## ScPdSn (P-62c)
PBEsol, at 300 K with vibrations results
PBEsol volume at 300 K including vibrational effects: 19.17 Å³ per atom

## CaCu4P2 (P42/mnm)
PBEsol, at 300 K with vibrations results
PBEsol volume at 300 K including vibrational effects: 14.04 Å³ per atom

## Dy3Hg2CdSn2 (Cmcm)
PBEsol, at 300 K with vibrations results
PBEsol volume at 300 K including vibrational effects: 24.29 Å³ per atom

## AlB2-type lutetium diboride
PBEsol, at 300 K with vibrations results
PBEsol volume at 300 K including vibrational effects: 10.98 Å³ per atom
measured: volume 11.26 Å³/atom (diffraction)

## anti-Th3P4-type La4Sb3
PBEsol, at 300 K with vibrations results
PBEsol volume at 300 K including vibrational effects: 31.60 Å³ per atom
measured: volume 32.08 Å³/atom (diffraction)

## zirconium monogermanide (Cmcm)
PBEsol, at 300 K with vibrations results
PBEsol volume at 300 K including vibrational effects: 18.46 Å³ per atom

## NaInBi2 (P4/mmm)
PBEsol, at 300 K with vibrations results
PBEsol volume at 300 K including vibrational effects: 28.79 Å³ per atom

## rock-salt lanthanum monosulfide
PBEsol, at 300 K with vibrations results
PBEsol volume at 300 K including vibrational effects: 24.69 Å³ per atom
measured: volume 25.08 Å³/atom (diffraction)

## La4Bi3 (I-43d)
PBEsol, at 300 K with vibrations results
PBEsol volume at 300 K including vibrational effects: 33.28 Å³ per atom

## LiHg2Cd (Cmcm)
PBEsol, at 300 K with vibrations results
PBEsol volume at 300 K including vibrational effects: 20.08 Å³ per atom

## La3ScO (Pm-3m)
PBEsol, at 300 K with vibrations results
PBEsol volume at 300 K including vibrational effects: 25.83 Å³ per atom

## rubidium hexaboride (Pm-3m)
PBEsol, at 300 K with vibrations results
PBEsol volume at 300 K including vibrational effects: 11.07 Å³ per atom

## HoZn3 (Pnma)
PBEsol, at 300 K with vibrations results
PBEsol volume at 300 K including vibrational effects: 17.55 Å³ per atom
measured: volume 18.45 Å³/atom (diffraction)

## Pd5Ga3 (Cmmm)
PBEsol, at 300 K with vibrations results
PBEsol volume at 300 K including vibrational effects: 14.52 Å³ per atom
measured: Pd5Ga3 (Pbam): volume 14.35 Å³/atom (diffraction)

## beta-thorium disilicide
PBEsol, at 300 K with vibrations results
PBEsol volume at 300 K including vibrational effects: 20.14 Å³ per atom
measured: volume 20.38 Å³/atom (diffraction)

## Lu4NiGa12 (Im-3m)
PBEsol, at 300 K with vibrations results
PBEsol volume at 300 K including vibrational effects: 17.34 Å³ per atom

## SmCo2B2 (I4/mmm)
PBEsol, at 300 K with vibrations results
PBEsol volume at 300 K including vibrational effects: 12.07 Å³ per atom

## BeB2C2 (Pbcm)
PBEsol, at 300 K with vibrations results
PBEsol volume at 300 K including vibrational effects: 7.82 Å³ per atom

## oP10-chromium tetraboride
PBEsol, at 300 K with vibrations results
PBEsol volume at 300 K including vibrational effects: 7.30 Å³ per atom
measured: CrB4 (Immm): volume 7.48 Å³/atom (293 K, diffraction)

## Zr2B2C (R-3m)
PBEsol, at 300 K with vibrations results
PBEsol volume at 300 K including vibrational effects: 11.25 Å³ per atom

## YZn2 (Imma)
PBEsol, at 300 K with vibrations results
PBEsol volume at 300 K including vibrational effects: 19.39 Å³ per atom

## Rh3Te4 (C2/m)
PBEsol, at 300 K with vibrations results
PBEsol volume at 300 K including vibrational effects: 21.63 Å³ per atom

## HgTl3Bi (R3m)
PBEsol, at 300 K with vibrations results
PBEsol volume at 300 K including vibrational effects: 29.23 Å³ per atom

## SmTl (Pm-3m)
PBEsol, at 300 K with vibrations results
PBEsol volume at 300 K including vibrational effects: 27.64 Å³ per atom
measured: volume 28.09 Å³/atom (diffraction)